HSE06+D3 run on TeCl4 (C2/c) finished: ΔEf = -0.71 eV per atom; vs observed: formation enthalpy -78 kcal/mol (298 K)
B3LYP run on Zr2Co (I4/mcm) finished: unit-cell edge length a = 6.367 Å, unit-cell parameter c = 5.806 Å; vs observed: a = 6.363, c = 5.469 Å (CuAl2 type, single crystal, single-crystal X-ray diffraction)
rVV10 run on V2AlC MAX phase finished: compression modulus = 173 GPa; vs observed: bulk modulus 201 GPa (powder, synchrotron X-ray diffraction in diamond-anvil cell)
MS2 run on Na2Be4(B2O5)(BO3)2 (P1) finished: unit-cell edge length a = 8.824 Å, lattice constant b = 12.724 Å, unit-cell parameter c = 15.205 Å, α = 89.99 °, lattice parameter β = 89.98 °, γ = 69.63 °
RPBE run on Re2C (P6_3/mmc) finished: ΔEf = -0.02 eV per atom
revPBE+D3 run on LiLuF4 (I41/a) finished: G_iso = 33.6 GPa, isotropic modulus of elasticity E = 88.6 GPa, Poisson coefficient ν in the isotropic approximation = 0.320, C11 = 126 GPa, C12 = 51.5 GPa, C13 = 57.9 GPa
DFT (r2SCAN) run on B3 MgS finished: atomic volume = 22.7 Å³/atom; vs observed: MgS (Fm-3m): volume 17.61 Å³/atom (diffraction)
HSE06+D3 run on BiCuOSe (P4/nmm) finished: Debye temperature = 294 K; vs observed: Debye temperature 243 K (298 K, from elastic constants)
SCAN run on BiMnO3 (C2/c) finished: unit-cell edge length a = 9.544 Å, lattice constant b = 5.591 Å, unit-cell parameter c = 9.845 Å, lattice parameter β = 110.69 °; vs observed: a = 9.552, b = 5.627, c = 9.878 Å (single crystal, 300 K, single-crystal X-ray diffraction, on the paper's own axes)
PBE0 run on α-Co2SiO4 finished: unit-cell edge length a = 10.285 Å, lattice constant b = 6.009 Å, unit-cell parameter c = 4.782 Å; vs observed: a = 10.284 Å (powder XRD with Si standard, on the paper's own axes)
r²SCAN+D3, Reuss's bound, as under hydrostatic pressure run on 2H-MoSe2 (P63/mmc) finished: compression modulus = 41 GPa; vs observed: bulk modulus 45.7 GPa (2H, high-pressure X-ray diffraction)
DFT (PBE) run on tetragonal SrMoO4 finished: calculated smallest direct gap = 3.71 eV